Li2CuI3 in P-3m1 was studied in PW91, where its hole effective mass (harmonic mean over directions) equals 0.944 m_e.

C3Si2 in R3m was studied in PET-OMat-S (machine-learned potential), where its formation energy from the elements equals 0.44 eV per atom.

Within MACE-MPA-0 (machine-learned potential), rock salt BiSc in Fm-3m (remark: without LO-TO splitting) is found to have a maximum zone-center phonon frequency (no LO-TO splitting) of 176 cm^-1.

rock-salt LaSe in Fm-3m was studied in DFT-r2SCAN, where its elastic constant C44 equals 18.06 GPa, its Hill-averaged Poisson ratio equals 0.298, its longitudinal sound speed in the polycrystalline material equals 4.322 km s⁻¹, its polycrystalline transverse sound velocity equals 2.320 km s⁻¹ and its Debye temperature derived from elastic moduli equals 252.8 K. Experimentally, it has a Debye temperature of 231 K (calorimetric, low-temperature specific heat).